Computed values

crystal, space group, case, method, remark, result, measured
AlInSb2, "P-4m2, no. 115", -, DFT (r2SCAN), -, lowest zone-centre optic mode frequency (negative when imaginary) 53.54 cm-1, -
Cu2Zn, "I4/mmm, no. 139", at the lattice parameters of MgCu2, DFT-PBE, doubtful, average Fermi velocity 11.31 10⁵ m/s, -
IrMo3, "Pm-3n, no. 223", -0.75% (110) biaxial strain, DFT-PBEsol, -, theoretical band gap 0.00 eV, "unstrained IrMo3 (Pm-3n): band gap 0 eV (a metal, no gap)"
AuFe3, "Pm-3m, no. 221", -, DFT (r2SCAN), -, density of states N(E) averaged over approximately EF ± 0.2 eV 0.960 states/eV per atom; average Fermi velocity 3.097 10⁵ m/s; spin polarization ratio near the Fermi energy -69.31 %; maximum site-projected spin moment 3.019 μB, -
NSTa2, "Amm2, no. 38", -, PET-OMat-S (machine-learned potential), -, atomic volume 14.2 Å3/atom, -
strontium selenogallate (SrGa2Se4), "Cccm, no. 66", "+2.4% equibiaxial strain in (010), other strain components zero", DFT (r2SCAN), -, "theoretical direct gap Eg,dir 2.385 eV", -
Ag2AlGaTe4, "I-4, no. 82", -, DFT (r2SCAN), -, atomic volume 30.7 Å3/atom, -
α-quartz SiO2, P3121, -1% biaxial strain in the (0001) plane, PET-OMat-S (machine-learned potential), -, atomic volume 13.1 Å3/atom, unstrained SiO2 (P3221): volume 12.55 Å³/atom (diffraction)
Pt3Pd3GeSi2, Amm2, +2.4% biaxial strain in the (001) plane, DFT-PBEsol, -, atomic volume 14.6 Å3/atom, -
eta-diiron carbide, -, +1.5% (100) biaxial strain, DFT-PBEsol, -, d_max from C to its first coordination shell 1.930 Å; relative change in the (100) interplanar spacing -1.577 %, -
Co2Ge6Mn3Ni, "Cmmm, no. 65", -, PET-OMat-S (machine-learned potential), without LO-TO splitting, highest Γ-point phonon frequency 358 cm-1, -
PSbScTa, "P-6m2, no. 187", "ordering with P-6m2 symmetry, 35% of pairs unlike", MACE-MPA-0 (machine-learned potential), -, total energy with respect to the P-6m2 configuration with 30% unlike-atom pairs -7.409 meV per atom, -
PdPt2Si4Ti, "Pm, no. 6", -4.5% (001) biaxial strain, AM05, -, density of states N(E) averaged over approximately EF ± 0.2 eV 0.571 states/eV per atom, -
scandium oxysulfide (Sc2O2S), "P6_3/mmc, no. 194", -, DFT-PBEsol, -, lowest zone-centre optic mode frequency (negative when imaginary) 100.4 cm-1; one-third of the trace of the high-frequency dielectric tensor 6.469; static refractive index n(0) averaged over directions 2.543; optical anisotropy Δn (ne − no) -0.020, -
In3GaSe4, I-42m, -, PET-OMat-S (machine-learned potential), -, atomic volume 27.9 Å3/atom, -
CoRu2, P-3m1, -, DFT-PBEsol, -, density of states N(E) averaged over approximately EF ± 0.2 eV 1.365 states/eV per atom; average Fermi velocity 3.908 10⁵ m/s; spin polarization ratio near the Fermi energy 1.48 %; maximum site-projected spin moment 0.934 μB; ħω_p (directional average) 7.940 eV; Drude ħω_p (ab-plane component) 8.413 eV, -
lutetium tantalate (LuTaO4), "P-4m2, no. 115", -, mBJ, -, reciprocal of the direction-averaged inverse hole effective mass 1.742 mₑ, -
Ba3Hf2O9Ti, "P4/mmm, no. 123", -, DFT (r2SCAN), -, conduction-band effective mass 0.76 mₑ, -
SnGeTe2, R-3m, -2% biaxial strain in the (11-20) plane, DFT (r2SCAN), -, theoretical band gap 0.00 eV, -
HfNi6Zr, "P-6m2, no. 187", -, PET-OMat-S (machine-learned potential), -, lowest zone-centre optic mode frequency (negative when imaginary) 106.8 cm-1, -
Al5GaWO12, P1, on the lattice of Al5InWO12, DFT-PBE, doubtful, conduction-band effective mass 2.76 mₑ, -
beta-K2SO4-type barium orthosilicate, -, -1.5% (010) biaxial strain, DFT-PBEsol, doubtful, reciprocal of the direction-averaged inverse hole effective mass 2.147 mₑ, -
S8Sn3V, "R-3m, no. 166", -, PET-OMat-S (machine-learned potential), -, atomic volume 23.4 Å3/atom, -
Sr2ZrSnO6, I4/m, -, DFT-PBEsol, -, atomic volume 13.4 Å3/atom, -